Calculated properties

niobium titanium nitride (NbTiN) (P4/nmm) by r²SCAN => cell volume per atom 13 Å3/atom
Sc2Te2Se (Cc) by GGA-PBEsol => cell volume per atom 27 Å3/atom
rubidium silver thorium oxide (Rb₂Ag₂ThO₄) (C2/m) by r²SCAN => cell volume per atom 20 Å3/atom
scheelite-type CaMoO₄ (I4₁/a), -1% biaxial strain parallel to (001) by GGA-PBEsol => cell volume per atom 13 Å3/atom; vs expt.: unstrained CaMoO4 (I41/a): volume 12.99 Å³/atom (298 K, diffraction)
Li₃AgBr₃I (Cm) by r2SCAN+SOC => cell volume per atom 28 Å3/atom
bismuth gold fluoride (BiAuF₆) (Fm-3m) by GGA-PBEsol => cell volume per atom 20 Å3/atom
FeAl (Pm-3m) by EAM (force field) => cell volume per atom 13 Å3/atom; vs expt.: volume 12.32 Å³/atom (diffraction)
BaPtBiO6 (P312), -1% uniaxial strain along [11-20] by MACE-MPA-0 (machine-learned potential) => cell volume per atom 17 Å3/atom
magnesium zinc telluride (MgZnTe₂) (I-42d), +1% biaxial strain parallel to (110) by HSEsol+SOC => cell volume per atom 31 Å3/atom
zinc hafnium oxide (Zn₂HfO₄) (Cmmm) by MACE-MPA-0 (machine-learned potential) => cell volume per atom 12 Å3/atom
indium gallium aluminum phosphide (In₂Ga₂Al₃P₇) (R3m) by GGA-PBEsol => cell volume per atom 22 Å3/atom
cesium bismuth fluoride (CsBi₂F₇) (Cmmm), at a pressure of 7.5 GPa by SevenNet-l3i5 (machine-learned potential) => cell volume per atom 18 Å3/atom
TeO₂ (Aea2) by r2SCAN+D3(BJ) => cell volume per atom 14 Å3/atom; vs expt.: TeO2 (P41212): volume 14.66 Å³/atom (diffraction)
Mg3BN3 (P4/mmm), +2% uniaxial strain along [001] by r²SCAN => cell volume per atom 11 Å3/atom; vs expt.: unstrained Mg3BN3 (P63/mmc): volume 12.46 Å³/atom (diffraction)
intermetallic V₂Cu (P2₁/m) by HSE => cell volume per atom 13 Å3/atom
CdSnAsSb (R3m), +3% [0001] uniaxial strain by rSCAN => cell volume per atom 32 Å3/atom